GW (G0W0@PBE) predicts that RbCaScN2 [P-4m2, tetragonal] has a theoretical Eg^dir of 1.885 eV.

PBE predicts that ScInAl2N4 [P3m1] (-2.25% biaxial strain in the (11-20) plane) has a (11-20) out-of-plane strain of 2.070 %.

r²SCAN gives a 2D sheet of SnGeSSe3 a lowest optical-branch frequency at the BZ center (negative for an imaginary mode) of 76.94 cm-1.

r²SCAN gives CsTlIBr [P4/mmm, tetragonal] (remark: doubtful: it includes the strain energy of another functional's geometry) an E_form of -1.42 eV per atom.

PBEsol predicts that BaAl2ZrO6 [R32, rhombohedral] (under an applied pressure of 4.5 GPa) has a theoretical Eg^dir of 3.137 eV.

r²SCAN+D4 gives ordered GaTe0.25Se0.75 [P3m1, trigonal] (remark: doubtful: it includes the strain energy of another functional's geometry) a total energy with respect to the P-3m1 configuration with 17% unlike-atom pairs of -0.122 meV atom⁻¹.

PBE+D3(BJ) gives Ba2PbSnF8 [P4mm] a lattice parameter along the a axis of 4.488 Å, a c lattice constant of 10.62 Å, a density of 5.839 g/cm^3 and an average nearest-neighbor distance of 2.373 Å.

PBE gives calcite-type scandium borate [R-3c, rhombohedral] (under an applied pressure of 1.5 GPa) a static dielectric constant ε0 of 14.7.

HSE06 gives a 2D sheet of HfZrVSe6 (+2% in-plane biaxial strain) a highest spin moment of any atom of 2.050 μB.

PBEsol gives Co2Al5 [P63/mmc, hexagonal] ((0001)-plane biaxial strain: +3%, cell clamped out of plane) a density of states within about 0.4 eV of the Fermi energy of 0.323 states/eV per atom, a strain energy of 23.70 meV atom⁻¹ and a direction-averaged in-plane stress σip (positive for tension) of 8.847 GPa.

r²SCAN+rVV10 predicts that tetradymite-type Sb2SeTe2 [R-3m] (remark: doubtful: it includes the strain energy of another functional's geometry) has a total energy with respect to the C2/m structure of -50.82 meV atom⁻¹.

PBEsol predicts that ordered In0.5Al0.5N [P3m1, trigonal] has an elastic constant C13 of 100.2 GPa, an elastic constant C33 of 318.1 GPa, an elastic constant C44 of 60.28 GPa, a VRH Poisson's ratio of 0.303, a hardness (Vickers, empirical estimate) of 11.06 GPa and a longitudinal sound velocity vl (polycrystalline) of 6.890 km/s.

Experiment gives YTe (Fm-3m) a volume of 28.30 Å³/atom (diffraction). PET-OMat-S (machine-learned potential) gives rock-salt yttrium monotelluride [Fm-3m, cubic] a cell volume per atom of 29.3 Å³ per atom.

PET-OMat-S (machine-learned potential) gives ordered PdGe0.5Si0.5 [P21, monoclinic] an E_form of -0.37 eV per atom.

SCAN gives LuSbO4 [P21212, orthorhombic] an E_form of -2.58 eV per atom.

SevenNet-0 (machine-learned potential) gives Pt10GaAlP2 [Pmmm, orthorhombic] a cell volume per atom of 15.4 Å³ per atom.

LDA gives Cs2CuBiF6 [Fm-3m] a CBM effective mass of 0.93 m₀.

PBE+D3(BJ) gives CdPb3O4 [P4mm, tetragonal] (at the lattice parameters of CdSn3O4) an average nearest-neighbor distance of 2.255 Å and a mean Pb-site bond distance (CN = 4) of 2.305 Å.

GW (G0W0@PBE) gives tetragonal zirconium oxysulfide [P4/nmm, tetragonal] a theoretical Eg^dir of 1.526 eV.

r²SCAN+rVV10 predicts that PbCdSe2 [P-6m2] has a density of 5.741 g/cm^3, an average nearest-neighbor distance of 2.695 Å, a lattice parameter along the a axis of 4.285 Å, a c lattice constant of 17.37 Å and a mean Cd-site bond distance (CN = 3) of 2.549 Å.

In experiments on unstrained Co0.5Mn0.5B (alloy, Pnma), the saturation moment per atom is 0.4245 μB (VSM). PBEsol predicts that MnCoB2 [Pmn21, orthorhombic] (uniaxially strained by +1% along [100]) has a total magnetic moment per atom of 0.47 μ_B/atom.

LDA gives silver telluride [I4/mmm, tetragonal] (remark: doubtful: it relaxed to a cell whose proportions differ from the given one's by over 8%) a total energy with respect to the P21/c structure of 101.7 meV atom⁻¹.

PBEsol gives zinc-blende MnN [F-43m] (-2% biaxial strain in the (110) plane) a cell volume per atom of 9.2 Å³ per atom.

PBEsol predicts that NaLiMo2O4 [C2/m] has a lattice parameter along the a axis of 11.11 Å, a lattice constant b of 2.812 Å, a c lattice constant of 5.070 Å, a density of 6.047 g/cm^3, an average nearest-neighbor distance of 2.090 Å and an angle between the a and c axes of the conventional cell of 97.60 °.

PET-OMat-S+D3(BJ) (machine-learned potential) predicts that ordered SnSe1.25S0.75 [Cm, monoclinic] has a cell volume per atom of 25.0 Å³ per atom.

r²SCAN gives InScAlN3 [P3m1, trigonal] (at the lattice parameters of InGaAlN3) a CBM effective mass of 0.33 m₀.

PBE predicts that InGaS3 [C2/m, monoclinic] ((100) in-plane biaxial strain of +2%) has a CBM effective mass of 0.11 m₀.

In the lab, ScN (Fm-3m) shows a volume of 11.46 Å³/atom (diffraction). LDA predicts that rock-salt scandium nitride [Fm-3m, cubic] has a cell volume per atom of 10.9 Å³ per atom.

In experiments on unstrained La2Ti2O7 (monoclinic perovskite, P21), the band gap is 3.8 eV. PBEsol predicts that pyrochlore lanthanum dititanate (uniaxially strained by +0.5% along [110]) has a theoretical Eg^dir of 2.920 eV.

PBE gives Cu2InAlS4 [P-3m1, trigonal] a CBM effective mass of 0.35 m₀.

LDA gives ordered In0.25Ga0.75S [P3m1, trigonal] a CBM effective mass of 0.16 m₀.

PBE predicts that ordered Cs0.5Na0.5I [P-3m1, trigonal] has a Debye characteristic temperature from elastic data of 107.6 K.